Simulation summary

| Formula | Space group | Theory | Volume [Å³ per atom] | expt. |
|---|---|---|---|---|
| FeB-type ThSi | - | r2SCAN+D4 | 24.1 | volume = 24.08 Å³/atom (diffraction) |
| In2Te3 | Imm2 | PBE0 | 37.2 | In2Te3 (F-43m): volume = 35.18 Å³/atom (diffraction) |
| orthorhombic CePt | Cmcm, orthorhombic | optB86b-vdW | 23.1 | volume = 23.78 Å³/atom (diffraction) |
| marcasite-type RuP₂ | Pnnm, orthorhombic | OFR2 | 14.5 | volume = 14.42 Å³/atom (diffraction) |
| CdI2-type TiCl2 | P-3m1 | r2SCAN+D3 | 21.7 | - |
| monoclinic OsGe₂ | C2/m, monoclinic | revTPSS | 15.4 | - |
| Cs2CO3 | P21/c | HSE06 | 22.1 | volume = 21.21 Å³/atom (diffraction) |
| orthorhombic SbSeI | Pnma, orthorhombic | optB88-vdW | 32.8 | volume = 31.15 Å³/atom (diffraction) |
| monoclinic Ni₃Sn₄ | C2/m, monoclinic | PBE+D3 | 17.7 | volume = 17.86 Å³/atom (diffraction) |
| δ-TaN | Fm-3m, cubic | vdW-DF2 | 11.5 | TaN (P6/mmm): volume = 11.28 Å³/atom (diffraction) |
| C15 GdPt₂ | - | rev-vdW-DF2 | 18.9 | volume = 18.54 Å³/atom (diffraction) |
| orthorhombic Rb(H₂SeO₃)(HSeO₃) | P2₁2₁2₁, orthorhombic | r2SCAN+D4 | 13.5 | volume = 13.74 Å³/atom (diffraction) |
| CdI2-type MgI₂ | P-3m1, trigonal | vdW-DF3-opt2 | 33.8 | volume = 34.18 Å³/atom (150 K, diffraction) |
| cyanospinel K₂Cd(CN)₄ | - | r2SCAN0 | 24.1 | volume = 24.06 Å³/atom (diffraction) |
| orthorhombic CsTmZnTe₃ | Cmcm, orthorhombic | PBE+D3 | 34.5 | volume = 34.86 Å³/atom (153 K, diffraction) |
| alpha-CaB₄O₇ | - | B3LYP | 10.2 | - |